DFT results

Calculations on monoclinic GaS [C2/m, no. 12] with HSEsol yield a theoretical energy gap of 2.62 eV. Experimentally, GaS (β) has a band gap of 2.5 eV (indirect).

Calculations on beta-Bi2Ti4O11 (+1% uniaxial strain along [010], other dimensions held) with r²SCAN yield a theoretical energy gap of 2.48 eV. Measurements on unstrained Bi2Ti4O11 (monoclinic, C2/c) find an optical gap of 3.24 eV (powder, UV-Vis diffuse reflectance).

With rSCAN, we obtain for layered hexagonal MgMoN2 (-4.5% biaxial strain in the (10-10) plane) a theoretical energy gap of 0.75 eV.

With HSE, we obtain for orthorhombic RaAu2F6 [Immm, no. 71] a theoretical energy gap of 0.00 eV.

Calculations on NiAuBi2 [P-3m1] with HSE yield a theoretical energy gap of 0.00 eV.

With HSE, we obtain for rhombohedral KNa2LaI6 [R3, no. 146] (+0.5% biaxial strain in the (0001) plane) a theoretical energy gap of 4.57 eV.

With GGA-PBEsol, we obtain for cubic Au3VTe4 [P-43m, no. 215] a theoretical energy gap of 0.49 eV.

With HSE, we obtain for tetragonal CaSeO4 [I4_1/amd, no. 141] a theoretical energy gap of 5.83 eV.

Calculations on isokite (CaMgPO4F) with r²SCAN+D4 yield a theoretical energy gap of 6.66 eV.

Calculations on HgTe [F-43m] (-3% biaxial strain in the (001) plane) with DFT-LDA yield a theoretical energy gap of 0.00 eV. Experiment gives unstrained HgTe (F-43m) a band gap of 0 eV (a semimetal, at an unstated temperature).

Calculations on rhombohedral KB2BiO6 [R-3, no. 148] (on the lattice of KB2SbO6) with DD-r²SCANH yield a theoretical energy gap of 4.81 eV.

Calculations on AuRhS2 [R-3m] with HSE yield a theoretical energy gap of 1.67 eV.

With WC, we obtain for monoclinic In2Te [C2/m, no. 12] a theoretical energy gap of 0.00 eV.

With HSE, we obtain for tetragonal NaBiF4 [I4_1/amd, no. 141] a theoretical energy gap of 6.06 eV.

Calculations on monoclinic PbCl2 [P2_1/m, no. 11] (+1.5% biaxial strain in the (100) plane, other dimensions held) with DSH yield a theoretical energy gap of 5.36 eV. In the lab, PbCl2 (Pnma) shows a band gap of 4.86 eV (probably a direct gap, at an unstated temperature, from optical spectra, on microcrystals embedded in NaCl).

With TM, we obtain for monoclinic TaAsO [P2_1/c, no. 14] a theoretical energy gap of 0.00 eV.

With HSE, we obtain for tetragonal TiPt3In2 [P4/mmm, no. 123] (on the lattice of TiRh3In2) a theoretical energy gap of 0.00 eV.

Calculations on orthorhombic ordered BaSe0.25Te0.75 [Pmmm, no. 47] with r²SCANh yield a theoretical energy gap of 2.50 eV.

With r²SCAN, we obtain for half-Heusler TiPtSn a theoretical energy gap of 0.98 eV.

With HSE, we obtain for orthorhombic Al3P2As [C222, no. 21] (at 3 GPa) a theoretical energy gap of 1.97 eV.

With DD-PBE0, we obtain for rhombohedral BaAl2B2O7 [R32, no. 155] a theoretical energy gap of 5.96 eV. In the lab, it shows an optical gap of 6.19 eV.

Calculations on Ba2CuAuO4 [P4/mmm] (-1% biaxial strain in the (100) plane) with HSE yield a theoretical energy gap of 0.00 eV.

Calculations on orthorhombic Ba2AgO3 [Immm, no. 71] with HSE yield a theoretical energy gap of 0.00 eV.

With TPSS, we obtain for orthorhombic CoAsS [Pmn2_1, no. 31] (+3.6% shear strain between [010] and [001]) a theoretical energy gap of 0.00 eV. Experiment gives unstrained CoAsS (cobaltite, Pca21) a band gap of 0.6 eV (298 K).